Computed values

HSE run on hexagonal La-Ir-Sn compound La6IrSn2 in P-62m, (10-10) face, 7.3 Å thin film finished: density of states within about 0.2 eV of the Fermi level = 0.825 states/eV per atom
HSE03 run on zircon VScO4, As dopant on a vanadium site (As_{V}), 1 in every 8 substituted finished: calculated widest gap near the Fermi level = 4.145 eV, calculated gap between filled and empty levels = 4.145 eV; vs measured: undoped VScO4 (I41/amd): optical gap = 3.49 eV (77 K, lowest band of the luminescence excitation spectrum)
GGA-PBEsol run on ThOSe in P4/nmm finished: volume = 18.6 Å³/atom; vs measured: volume = 19.10 Å³/atom (diffraction)
HISS run on orthorhombic nickel aluminum germanide (Ni4AlGe) in Pmc21, neutral missing Ge atom (v_{Ge}), 24-site supercell finished: density of states within about 0.4 eV of the Fermi level = 0.367 states/eV per atom
r2SCAN+D3(BJ) run on monoclinic bismuth indium selenide (Bi3InSe6) in Cm, Ti dopant on a Bi site (Ti_{Bi}) (site 2 of 3), 1 in every 9 substituted finished: substitution energy = -1.79 eV
r²SCAN run on ZnTi2N MAX phase, Bi dopant on a Zn site (Bi_{Zn}), 1 in every 8 substituted finished: density of states within about 0.4 eV of the Fermi level = 0.447 states/eV per atom
r²SCAN run on monoclinic Ga5In3P2As6 in Cm, Se dopant on an As site (Se_{As}) (site 2 of 6), 1 in every 18 substituted finished: lattice constant a = 7.109 Å, lattice constant b = 4.101 Å, lattice constant c = 26.89 Å, mean distance from the doped site to its 4 nearest neighbours = 2.588 Å, change in volume per atom = 0.892 %
PET-MAD-S 1.6 (machine-learned potential) run on orthorhombic Cu2GeSe2Te in Imm2, (010) face, 11.9 Å thin film finished: surface energy = 0.36 J/m2
MACE-MPA-0 (machine-learned potential) run on monoclinic iron tungsten boride (Fe5W3B8) in C2 finished: volume = 9.0 Å³/atom
GGA-PBEsol run on tetragonal ZnNaAsO4 in I-4 finished: lowest optical phonon at the zone centre (negative if imaginary) = 111.7 cm⁻¹, mean electronic relative permittivity = 3.006, long-wavelength refractive index (mean over directions) = 1.734, birefringence (extraordinary less ordinary index) = 0.025
HSE12 run on orthorhombic titanium sulfide (Ti3S) in Cmcm, (010) face, 9.2 Å thin film finished: calculated band gap = 0.00 eV; vs measured: bulk Ti3S (phase not stated): band gap = 0 eV (metallic, no gap)
HSE run on orthorhombic Pd5PtGeSi2 in Amm2, (010) face, 16.7 Å thin film finished: density of states within about 0.2 eV of the Fermi level = 0.154 states/eV per atom